In the lab, unstrained ZrO2 (Pca21) shows a volume of 11.28 Å³/atom (diffraction). At the PBE level, ZrO2 (Pca21) (+2% biaxial strain in the (100) plane) shows a volume of 11.9 Å³/atom.
According to PBEsol, Ca3In2As4 (calcium indium arsenide) (Pnnm) (+3% equibiaxial strain in (010), other strain components zero) has a calculated band gap of 0.00 eV.
At the r2SCAN+rVV10 level, TiSn2S6 (P-3m1) (on the lattice of TiSn2Se6) shows a calculated band gap of 0.65 eV.
In experiments on unstrained HfO2 (phase not stated), the smallest direct gap is 5.9 eV. At the LDA level, rutile HfO2 (P42/mnm) (+2.4% biaxial strain in the (001) plane) shows a calculated smallest direct gap of 3.679 eV.
Measurements on Li2IrO3 (Fddd) find an ordered moment of 0.47 μB (for Ir, for a moment that rotates on an ellipse, at 5.6 K, by neutron diffraction, on a powder). At the r2SCAN level, lithium iridate (C2/m) (+3% axial strain in the [001] direction) shows a largest spin moment on one atom of 0.585 μB.
At the LDA level, PbMgS2 (lead magnesium sulfide) (P3m1) shows an elastic constant C11 of 54.06 GPa, an elastic constant C12 of 34.03 GPa, an elastic constant C13 of 36.13 GPa, an elastic constant C33 of 79.11 GPa and an elastic constant C44 of -66.21 GPa.
At the PBE level, ZrHfSi2O8 (I-4m2) (ε_biax = +1.6% in the (001) plane) shows a volume of 11.4 Å³/atom.
According to rigid-ion Morse (force field), SnSiO4 (Ima2) has a volume of 25.1 Å³/atom.
According to PBE+D3(BJ), HfSn3S8 (hafnium tin sulfide) (P2/m) (+1% equibiaxial strain in (001), other strain components zero) has an energy relative to the unstrained cell of 2.021 meV/atom and a mean in-plane stress, positive in tension of 1.508 GPa.
As measured, unstrained AsI3 (R-3) has a band gap of 2.54 eV (single crystal, linear extrapolation to 0 K). According to r2SCAN+D3(BJ), arsenous iodide (R-3) (+2% axial strain in the [1-100] direction) has a calculated band gap of 2.34 eV.
According to PBEsol, Ga3ScCdMgO8 (R3m) has a density of 5.429 g/cm³, a mean distance to the nearest neighbour of 2.014 Å, a lattice constant a of 6.044 Å, a lattice constant c of 15.05 Å and a mean distance from the Sc site to its 6 nearest neighbours of 2.094 Å.
At the PET-OMat-S (machine-learned potential) level, Sr2Rb2Cl3I3 (Pmmm) (remark: without LO-TO splitting) shows a top optical phonon of 240 cm-1.
According to LDA, YGaO3 (C2/m) has a calculated smallest direct gap of 3.093 eV.
According to PBEsol, YSc3InN5 (yttrium scandium indium nitride) (Cm) (ε_biax = -1% in the (010) plane) has a mean electron mass of 0.39 m_e.
According to LAK, HfZrNbN3 (P3m1) has a calculated band gap of 0.00 eV.
At the PBEsol level, LaYAu2Bi4 (P4mm) (+2% uniaxial strain along [100]) shows a volume of 26.2 Å³/atom.
At the PET-OMat-S (machine-learned potential) level, RuNbTiHfN4 (P2/m) shows a shear modulus (Hill average) of 101.8 GPa, a Young's modulus (Hill average) of 270.8 GPa, a Poisson's ratio (Hill average) of 0.331, a longitudinal speed of sound in a polycrystal of 6.575 km/s, a transverse speed of sound in a polycrystal of 3.305 km/s and an elastic Debye temperature of 502.1 K.
According to PBEsol, intermetallic YPtAl (P-62m) has an energy of formation of -1.12 eV/atom.
At the MACE-MPA-0 (machine-learned potential) level, InCuSiO4 (I2_12_12_1) (remark: doubtful: it relaxed to a cell whose proportions differ from the given one's by over 8%) shows an energy of formation of -1.83 eV/atom.
At the r2SCAN level, indium monoiodide (Cmcm) shows a longest distance from I to its first shell of neighbours of 3.474 Å.
According to SevenNet-l3i5 (machine-learned potential), Ba2SnTiO6 (Fm-3m) has an energy of formation of -2.65 eV/atom.
In the lab, BN (hexagonal (h-BN), P63/mmc) shows a smallest direct gap of 6.4 eV (film, 300 K, photocurrent spectroscopy). At the SCAN level, hexagonal boron nitride (ε_biax = -3% in the (0001) plane) shows a calculated smallest direct gap of 4.289 eV.
At the PBE level, a sheet of NbMoS3Se (-0.75% uniaxial strain along a shortest lattice vector) (remark: doubtful) shows a work function of 5.97 eV.
At the r2SCAN level, ScMoGa2 (Pmm2) (remark: doubtful: it includes the strain energy of another functional's geometry) shows an energy of formation of -0.19 eV/atom.
At the AM05 level, Sr2RuTaO6 (strontium ruthenium tantalum oxide) (P4/mmm) shows an energy of formation of -2.57 eV/atom.
At the PBE+D4 level, KLiSe2 (potassium lithium selenide) (P6_3/mmc) (remark: doubtful: it includes the strain energy of another functional's geometry) shows an energy of formation of -0.74 eV/atom.
At the LDA level, Hf3ZrO8 (hafnium zirconium oxide) (P-42m) shows a lowest optical phonon at the zone centre (negative if imaginary) of 99.24 cm⁻¹.
At the PBE0 level, YSc2Ga2N5 (yttrium scandium gallium nitride) (Imm2) shows a calculated band gap of 2.64 eV.
At the PBE level, NbMnB (niobium manganese boride) (Fmmm) (remark: doubtful: it includes the strain energy of another functional's geometry) shows an energy of formation of -0.18 eV/atom.
According to PBEsol, RbKNb2O6 (rubidium potassium niobium oxide) (P4/mmm) (uniaxially strained by +1.6% along [001], zero transverse strain) has a mean electron mass of 0.38 m_e.
At the PBE level, BiRuO3 (R3c) shows a volume of 12.3 Å³/atom.
At the r2SCAN level, Cd2Mg2SeTe3 (Cm) (+1.6% axial strain in the [001] direction) shows a lattice constant a of 16.72 Å, a lattice constant b of 4.491 Å, a lattice constant c of 7.939 Å, a density of 4.651 g/cm³, a mean distance to the nearest neighbour of 2.721 Å and a shortest distance from Se to its first shell of neighbours of 2.639 Å.